DFT results

optB86b-vdW predicts that CuCd(SeO3)2 [P21/c] has an E_form of -0.92 eV per atom.
When BaClF (P4/nmm) is measured, the volume is 23.25 Å³/atom (diffraction). vdW-DF3-opt2 predicts that matlockite-type BaClF [P4/nmm] has an atomic volume of 22.9 Å³/atom.
In the lab, YMnO3 (hexagonal, P63cm) shows a saturation moment per atom of 0.04 μB (in a saturating field, average per Mn over oxygen-deficient strained film on Al2O3 with coexisting ferromagnetic and antiferromagnetic regions, SQUID magnetometry). HSE06 predicts that h-YMnO3 [P63cm] has a total magnetic moment per atom of 0.27 μB/atom.
r2SCAN with independent particles and HSE06's gap, where absorption reaches 1 per μm predicts that NaLuS2 [R-3m] (r2SCAN-optimized structure) (remark: by direct transitions alone, 1.06 eV above the indirect gap) has a computed optical bandgap of 4.34 eV.
rVV10 gives SrFe2As2 [I4/mmm] (remark: the same as without the splitting, since it is a metal in rVV10) an ω_max(Γ) with LO-TO splitting of 273 cm-1.
Experiment gives HgGa2S4 (I-4) a volume of 22.21 Å³/atom (diffraction). optB86b-vdW predicts that defect chalcopyrite HgGa2S4 has an atomic volume of 22.6 Å³/atom.
LDA gives NaB15 [Imma] an E_form of -0.04 eV per atom.
r²SCAN predicts that Cs2HgSn3Se8 [P212121] has an E_form of -0.73 eV per atom.
Measurements on GeS (Pnma) find a band gap of 1.8 eV (300 K). QSGW with the vertex gives α-GeS (r2SCAN+rVV10 optimized structure) a computed Eg of 1.94 eV.
As measured, ZnS (P63mc) has a shear modulus of 33.3 GPa (single crystal), a Young's modulus of 87.3 GPa (single crystal), a Poisson's ratio of 0.31 (single crystal), a C11 of 131.2 GPa, a C12 of 66.3 GPa and a C13 of 50.9 GPa. optB86b-vdW predicts that wurtzite ZnS [P63mc] has a rigidity modulus μ of the isotropic aggregate of 32.2 GPa, an aggregate Young's modulus of 84.3 GPa, a polycrystalline Poisson's ratio ν of 0.310, a stiffness matrix element C11 of 120 GPa, a stiffness matrix element C12 of 56.6 GPa and a stiffness matrix element C13 of 42.6 GPa.
As measured, CrCl3 (R-3) has a saturation moment per atom of 0.72 μB (in a saturating field, magnetometry). LAK predicts that CrCl3 [C2/m] has a total magnetic moment per atom of 0.75 μB/atom.
In the lab, Ni3S4 (Fd-3m) shows a = 9.48 Å. HSE06+D3 predicts that polydymite (Ni3S4) (remark: D3 may have made this false) has a unit cell dimension a of 9.531 Å.